Computed values

crystal	symmetry	method	result	experiment
rhombohedral CsScP₂O₇	R3m	HSE06 hybrid DFT	computed minimum direct band gap 6.29 eV	-
orthorhombic NaCdSb	Pnma	HSE06+D3	computed minimum direct band gap 0.52 eV; crystal density 5.69 g cm⁻³	-
SnRuSe	Pmn21	r²SCAN+rVV10	computed minimum direct band gap 0.43 eV	-
rhombohedral CaZrN₂	R-3m	HSE06 hybrid DFT	computed minimum direct band gap 2.14 eV	-
CsCN3H4	Pnma	HSE06 hybrid DFT	computed minimum direct band gap 5.36 eV	-
chalcopyrite silver aluminum selenide	I-42d	HSE06 hybrid DFT	computed minimum direct band gap 2.31 eV	band gap = 2.7 eV (powder, diffuse reflectance)
orthorhombic GeS2	Fdd2	r²SCAN+rVV10	computed minimum direct band gap 2.82 eV	-
skippenite (Bi₂TeSe₂)	R-3m	r²SCAN+D3	computed minimum direct band gap 1.02 eV	Bi2TeSe2 (alloy, R-3m): band gap = 0.25 eV (ARPES at 10-80 K)
hexagonal WSi₂P₄	P6₃/mmc	HSE06 hybrid DFT	computed minimum direct band gap 0.76 eV	-
orthorhombic cadmium diarsenide	Pna2₁	r²SCAN+D4	computed minimum direct band gap 1.28 eV	-
KAuO2	Cmcm	HSE06 hybrid DFT	computed minimum direct band gap 3.85 eV; computed band gap including spin-orbit coupling 3.36 eV; crystal density 5.65 g cm⁻³; energy relative to competing phases -120 meV per atom	KAuO2 (Pmmm): density = 7.06 g/cm³ (X-ray powder diffraction)
monoclinic K₄CdZnPb₂	C2/m	HSE06 hybrid DFT	computed minimum direct band gap 0.60 eV	-